{"compound": "LiCuGa2Se4", "space_group": "#121", "system": "uniaxially strained by +1% along [100], zero transverse strain", "method": "r²SCAN", "calculated minimum direct energy gap [eV]": 0.828}
{"compound": "Cd4SrO5", "space_group": "#87", "method": "WC", "lowest zone-center optical phonon frequency (negative if imaginary) [1/cm]": 115.3}
{"compound": "Li (lithium)", "space_group": "#229", "system": "uniaxially strained by +2.4% along [001]", "experiment": "unstrained Li (bcc, Im-3m): band gap 0 eV (a metal, no gap)", "method": "rev-vdW-DF2", "calculated band-gap energy [eV]": 0.00}
{"compound": "Ba2BiInS5", "space_group": "#36", "experiment": "a = 4.253, b = 18.252, c = 12.685 Å (293 K, diffraction, on the paper's own axes), density 5.118 g/cm³ (single crystal, 293 K, X-ray density, single-crystal X-ray diffraction)", "method": "HSE06", "cell parameter a [Å]": 4.170, "b lattice parameter [Å]": 18.48, "lattice parameter c [Å]": 12.92, "density ρ [g/cc]": 5.064, "average distance from each atom to its closest neighbor [Å]": 2.683}
{"compound": "NaLuO2", "space_group": "#194", "method": "vdW-DF-cx", "atomic volume [A^3/atom]": 13.4}
{"compound": "MgHf2Zn", "space_group": "P4mm", "method": "r²SCAN+SOC", "density of states within about 0.2 eV of the Fermi energy [states/eV per atom]": 0.611, "mean magnitude of the group velocity on the Fermi surface [10⁵ m/s]": 4.146}
{"compound": "MgHf2Ir3", "space_group": "#123", "method": "PBEsol", "ρ × λ parallel to the c axis [10⁻¹⁶ Ω m²]": 6.679}
{"compound": "Nb (niobium)", "space_group": "#70", "system": "pressurized to 3 GPa", "experiment": "Nb (Im-3m) at ambient pressure: volume 17.98 Å³/atom (diffraction)", "method": "PET-MAD-S 1.6 (machine-learned potential)", "atomic volume [A^3/atom]": 18.0}